cubic CsSnCl3 (space group Pm-3m)
functional: BLYP
unit-cell edge length a: 5.748 Å
experimental value: a = 5.589 Å (powder XRD)

hcp Gd (space group P63/mmc)
functional: BLYP
unit-cell edge length a: 3.676 Å
c lattice constant: 5.844 Å
experimental value: a = 3.634, c = 5.784 Å (hcp, 293 K, X-ray diffraction)

ThCr2Si2-type BaPd2As2 (space group I4/mmm)
functional: revPBE+D3
unit-cell edge length a: 4.438 Å
c lattice constant: 10.295 Å
experimental value: a = 4.489, c = 10.322 Å (ThCr2Si2-type tetragonal, single crystal, 300 K, powder X-ray diffraction)

La2ZrS5 (space group Pnma)
functional: revTPSS
unit-cell edge length a: 11.404 Å
b-axis lattice constant: 8.270 Å
c lattice constant: 7.389 Å
experimental value: a = 11.478, b = 8.201, c = 7.38 Å (100 K, diffraction, on the paper's own axes)

orthorhombic Rb2AgVS4 (space group Fddd)
functional: PBE+D3
unit-cell edge length a: 5.757 Å
b-axis lattice constant: 13.256 Å
c lattice constant: 22.872 Å
experimental value: a = 5.82, b = 13.359, c = 23.184 Å (diffraction, on the paper's own axes)

tetradymite-type Sb2Te2Se (space group R-3m)
functional: HSE06+D3
unit-cell edge length a: 4.124 Å
c lattice constant: 30.100 Å
experimental value: a = 4.178, c = 29.896 Å (rhombohedral tetradymite, 300 K, hexagonal setting, powder XRD)

cubic PbF2 (space group Fm-3m)
functional: r2SCAN+rVV10
unit-cell edge length a: 5.892 Å
experimental value: a = 6.002 Å (diffraction)

α-Ta2C (space group P-3m1)
functional: vdW-DF2
unit-cell edge length a: 3.174 Å
c lattice constant: 5.034 Å
experimental value: a = 3.103, c = 4.938 Å (β, hexagonal)

A15 V3Si
functional: r2SCAN0
unit-cell edge length a: 4.646 Å
experimental value: a = 4.712 Å

monoclinic NaH3Se2O6 (space group P21/c)
functional: r2SCAN+rVV10
unit-cell edge length a: 5.772 Å
b-axis lattice constant: 4.688 Å
c lattice constant: 11.557 Å
crystallographic angle β: 118.69 deg

orthorhombic GdNi (space group Cmcm)
functional: GGA-PBE
unit-cell edge length a: 3.774 Å
b-axis lattice constant: 10.392 Å
c lattice constant: 4.220 Å
experimental value: a = 3.764, b = 10.329, c = 4.242 Å (diffraction, on the paper's own axes)

tetragonal OsO2 (space group P42/mnm)
functional: LAK
unit-cell edge length a: 4.558 Å
c lattice constant: 3.232 Å
experimental value: a = 4.51, c = 3.19 Å (tetragonal)

KAg2SbS3 (space group P-1)
functional: LDA
unit-cell edge length a: 6.584 Å
b-axis lattice constant: 9.108 Å
c lattice constant: 10.595 Å
interaxial angle alpha: 90.30 deg
crystallographic angle β: 93.30 deg
lattice angle γ: 90.99 deg

rhombohedral S
functional: r²SCAN
unit-cell edge length a: 10.913 Å
c lattice constant: 4.439 Å
experimental value: a = 10.818, c = 4.28 Å

MnPS3 (space group C2/m)
functional: r²SCAN
unit-cell edge length a: 6.063 Å
b-axis lattice constant: 10.505 Å
c lattice constant: 7.035 Å
crystallographic angle β: 106.45 deg
experimental value: a = 6.08 Å (on the paper's own axes)

chalcopyrite ZnSiAs2 (space group I-42d)
functional: HSEsol
unit-cell edge length a: 5.576 Å
c lattice constant: 10.851 Å
experimental value: a = 5.61, c = 10.88 Å (chalcopyrite, 298 K)